First-principles data

KTaWO6 (space group R3m) / DFT (r2SCAN) / EST (hole) 0.338 eV / self-trapped hole level depth 1.23 eV
Ca8HfTi7Te8O48 (space group P312) / HSEsol / theoretical band-gap energy 4.4 eV
Pt2Sn (space group I4/mmm), (103) facet / DFT (r2SCAN) / surface energy per unit area 1.2 J/m^2
D024 HfPd3 / DFT (r2SCAN) / formation energy per atom -0.9 eV atom⁻¹; vs experiment: formation enthalpy = -354 kJ/mol
Ag3SbS4 (space group Pmn2_1), Pt substitutional on Ag / the study of a defect (r2SCAN, along one configuration coordinate) / defect emission linewidth (FWHM) at room temperature 0.22 eV / defect electron-phonon coupling strength (Huang-Rhys S) 6.7
Ca3Al2P4 (space group C2/c) / DFT (r2SCAN) / clamped-ion permittivity ε∞ computed with the r2SCAN functional 7.72
Li2SnSeS2 (space group Cmc2_1) / the study of doping limits (r2SCAN, against HSE06's band edges) / EF − EV at the p-type doping limit 0.91 eV
La8V7WO32 (space group P1) / DFT-PBEsol / formation energy per atom -3.0 eV atom⁻¹
Y2PtSe (space group R-3m), (10-14) facet / r2SCAN+rVV10 / surface energy per unit area 0.9 J/m^2
Bi3(Se2O5)(SeO3)3F (space group P2_1), Bi antisite on the Se site / the study of a defect (r2SCAN, against HSE06's band edges, with one trapped carrier's self-interaction removed) / ΔHf of the defect at EF = E_VBM + Eg/2 in its most favorable growth limit 1.42 eV
rubidium pyroselenite (space group P1) / hybrid DFT (HSE06) / theoretical smallest valence-to-conduction band separation at the same k-point 4.97 eV / theoretical SOC-corrected band gap 4.87 eV
Sc2Ti3Si4 (space group P2_1/c), (30-2) facet / r2SCAN+rVV10 / work function 3.9 eV
garnet Li3Nd3Te2O12 / DFT-PBEsol / B0 121 GPa
SrCu2GeS4 (space group P3_221) / an optimally tuned hybrid with spin-orbit coupling / theoretical band-gap energy 2.6 eV; vs experiment: SrCu2GeS4 (trigonal): band gap = 2.8 eV
Fe5B6 (space group Cmmm) / DFT (r2SCAN) / shear modulus 163 GPa / Young's modulus E 399 GPa
Au5In (space group R32) / DFT (r2SCAN) / magnetization M 0.0 Bohr magnetons per atom
Zr6Ga2O (space group Fm-3m) / DFT (r2SCAN) / formation energy per atom -0.9 eV atom⁻¹
ZrNb3C4 (space group R-3m) / r2SCAN+rVV10 / B0 295 GPa
RuBe2 (space group P6_3/mmc) / DFT (r2SCAN) / formation energy per atom -0.3 eV atom⁻¹
Nb3Te (space group P4/nmm) / rev-vdW-DF2 / formation energy per atom -0.2 eV atom⁻¹
TiV2O4 (space group Fd-3m), start: r²SCAN / spin-polarised G0W0 from r2SCAN / lowest empty d level relative to the conduction band minimum (G0W0 on top of r²SCAN) 0.00 eV
YZr5N4 (space group C2/m), (11-2) facet / DFT (r2SCAN) / surface energy per unit area 1.5 J/m^2
Bi2MgO5 (space group Pbca), Au on Mg's site / the study of a defect (r2SCAN, against HSE06's band edges) / ΔHf of the defect at EF = E_VBM + Eg/2 in its most favorable growth limit 0.65 eV
Sr7PbBi2O2 (space group I4/mmm), (001) facet / r2SCAN+rVV10 / surface energy per unit area 0.5 J/m^2
Sc2Pt5Ga (space group Cmmm) / DFT (r2SCAN) / atomic volume 16 Å^3/atom
Li4V5O10 (space group P-1) / r2SCAN+U / theoretical band-gap energy 0.6 eV
LiGe2N3 (space group Cmc2_1) / hybrid DFT (HSE06) / theoretical smallest valence-to-conduction band separation at the same k-point 4.30 eV; vs experiment: band gap = 4.16 eV
huntite-type yttrium gallium borate (space group R32) / DFT (r2SCAN) / atomic volume 10 Å^3/atom
Zr(HF)(HNO3)15(XeF2)12(NO3)Xe3F7 (space group Cm) / r2SCAN+D4 (remark: the magnetic order is undecided) / magnetization M 0.0 Bohr magnetons per atom
K6BaBr8 (space group Fm-3m) / r2SCAN+rVV10 / density 2.96 g/cm³ / decomposition energy (negative if stable) 39 meV per atom / cohesive energy 3.36 eV atom⁻¹
HfRuSb (space group F-43m) / DFT (r2SCAN) / shear modulus 52 GPa / Young's modulus E 141 GPa
ZnRuO4 (space group Cmmm) / r2SCAN+rVV10 / magnetization M 0.0 Bohr magnetons per atom